First-principles data

Experimentally, Zr2Pd (I4/mmm) has a volume of 19.87 Å³/atom (diffraction). Calculations on Zr2Pd (No. 12) with DFT (PBEsol) (remark: doubtful: it relaxed to a cell whose proportions differ from the given one's by over 8%) yield a V/N of 19.4 A^3/atom. In the lab, unstrained SiC (27-layer polytype, R3m) shows a volume of 10.34 Å³/atom (diffraction). Calculations on SiC (silicon carbide) (No. 44) (-0.8% biaxial strain in the (100) plane) with GFN1-xTB (tight binding) yield a V/N of 11.5 A^3/atom. With HSEsol, we obtain for ordered Mg0.5Cd0.5PtIn (No. 115) (+2% biaxial strain in the (001) plane) a V/N of 21.2 A^3/atom. As measured, CuC2N2S2 (P-1) has a volume of 17.25 Å³/atom (300 K, diffraction). Calculations on CuC2N2S2 (C2/m) with rVV10 yield a V/N of 17.0 A^3/atom. When AlAsO4 (P3121) is measured, the volume is 13.66 Å³/atom (diffraction). With HSE06 hybrid DFT, we obtain for AlAsO4 (aluminum arsenate) (No. 65) a V/N of 8.9 A^3/atom. With AM05, we obtain for MgRh2Al (No. 225) a V/N of 13.8 A^3/atom. In experiments on unstrained TiSe (P63/mmc), the volume is 17.06 Å³/atom (diffraction). Calculations on TiSe (titanium monoselenide) (No. 194) (-1% uniaxial strain along [0001]) with DFT (PBEsol) yield a V/N of 16.5 A^3/atom. Measurements on unstrained CdGeP2 (I-42d) find a volume of 22.15 Å³/atom (diffraction). With HSE06 hybrid DFT, we obtain for cadmium germanium phosphide chalcopyrite (-2% biaxial strain in the (110) plane) a V/N of 21.9 A^3/atom. Calculations on MgY2Au (No. 123) with DFT (PBEsol) yield a V/N of 24.1 A^3/atom. With optPBE-vdW, we obtain for Mo2IrRh (No. 139) a V/N of 15.0 A^3/atom. With r2SCAN+D3(BJ)-ATM, we obtain for SrBi2ZrO6 (No. 146) a V/N of 15.6 A^3/atom. Calculations on HgPbS2 (No. 115) (at 2 GPa) with rVV10 yield a V/N of 30.4 A^3/atom.